| formula | symmetry | system | experiment | functional | remark | result |
|---|---|---|---|---|---|---|
| tetragonal Sr2ZnTe2F2 | P-4m2, #115 | Co_Zn, 1 out of 4 | - | r2SCAN | - | net spin moment of the cell 3 μB; largest spin moment on one atom 2.377 μB |
| TiSnSSe3 | - | two-dimensional crystal | - | LDA | doubtful | work function 6.04 eV |
| 1T-niobium disulphide | - | C_S, doped with 12.5% carbon | - | HSE06 | - | density of states within about 0.4 eV of the Fermi level 0.276 states/eV per atom |
| CaMgPt2Al2 | P-3m1 | (10-10) surface, 15.2 Å film | - | LDA | - | work function 4.43 eV |
| Ag3TaSSe3 | R3m | neutral Ag vacancy, 32-atom cell, from the pure elements | - | r2SCAN | - | formation energy 0.95 eV |
| orthorhombic Ba5S4Te | Immm, #71 | - | - | MACE-MPA-0 (machine-learned potential) | - | bulk modulus 41 GPa |
| BaGaAlS4 | P4/nbm | - | - | PBEsol | - | shear modulus (Hill average) 19.10 GPa; Young's modulus (Hill average) 48.53 GPa; elastic constant C11 59.94 GPa; elastic constant C12 17.66 GPa; elastic constant C13 17.53 GPa; elastic constant C33 98.76 GPa |
| SrPt2In2 | C2/m | - | - | BEEF-vdW | doubtful: it includes the strain energy of another functional's geometry | formation energy -0.63 eV/atom |
| tetragonal Au4Cu | I4/m, #87 | - | - | PET-OMat-S (machine-learned potential) | - | lowest optical phonon at the zone centre (negative if imaginary) 50.20 cm⁻¹ |
| TiRh2Al3 | P4/mmm | (110) surface, 4.2 Å film | - | r2SCAN | - | mean distance to the nearest neighbour 2.538 Å; distance between the film's outermost nuclei 2.115 Å; shortest distance between two atoms 2.478 Å |
| trigonal In2Ga4N5As | P3, #143 | V_N⁰ (next to 3 Ga and 1 In), pure-element reservoirs, 36-atom supercell | - | r2SCAN+rVV10 | - | formation energy 3.38 eV |
| inverse perovskite Ca3SnO | - | - | - | HSE12 | - | computed widest gap near the Fermi level 0.585 eV; computed gap between filled and empty levels 0.585 eV |
| pyrite-type PbO2 | Pa-3 | Ag substituting for Pb, 1 in 8 | - | PBEsol | doubtful | net spin moment of the cell 0.257 μB; largest spin moment on one atom 0.070 μB |
| hexagonal KBaSb | P6_3/mmc, #194 | - | - | AM05 | - | formation energy -0.90 eV/atom |
| cubic KSrRhH6 | F-43m, #216 | - | - | HSE06 | - | electron effective mass 0.59 m_e |
| monoclinic Si4CGe3 | C2, #5 | Cu_i⁰, 64-atom supercell | - | LDA | - | computed widest gap near the Fermi level 0.330 eV; computed gap between filled and empty levels 0.000 eV |
| cubic DyNi4Cd | F-43m, #216 | In_Cd, 1 out of 4 | - | HSE03 | not the ground state | density of states within about 0.4 eV of the Fermi level 0.753 states/eV per atom; spin polarisation near the Fermi level -54.82 %; net spin moment of the cell 24.94 μB; largest spin moment on one atom 4.773 μB |
| CoPt2 | I41/amd | (001) surface, 22.9 Å film | - | r2SCAN | - | surface energy 2.29 J/m2 |
| TiCuAl | P-6m2 | (11-20) surface, 10.5 Å film | - | HSE06 | doubtful: it includes the strain energy of another functional's geometry | surface energy 1.96 J/m2 |
| BaOsTeO6 | P312 | neutral O vacancy, 27-atom cell | - | M11 | doubtful | computed widest gap near the Fermi level 5.682 eV; computed gap between filled and empty levels 5.682 eV; net spin moment of the cell 4 μB; largest spin moment on one atom 2.313 μB |
| cubic Bi4Si3O12 (bismuth orthosilicate) | I-43d, #220 | Mo_Si, 1 out of 6 | undoped Bi4Si3O12 (I-43d): optical gap 4.35 eV (single crystal, transmission cut-off wavelength) | r2SCAN | - | computed widest gap near the Fermi level 2.864 eV; computed gap between filled and empty levels 0.987 eV |
| monoclinic Ti3InN(010) surface | C2/m, #12 | slab thickness = 4.1 Å | - | HSE06 | - | work function 3.65 eV |
| tetragonal Sc4PS4 | I4/m, #87 | V_Sc⁰, pure-element reservoirs, 36-atom supercell | - | PET-OMAD-S (machine-learned potential) | - | formation energy 3.88 eV |
| tetragonal CsRbCaCl4(100) surface | I4mm, #107 | slab thickness = 8.0 Å | - | vdW-DF-C09 | - | ionization potential 5.68 eV |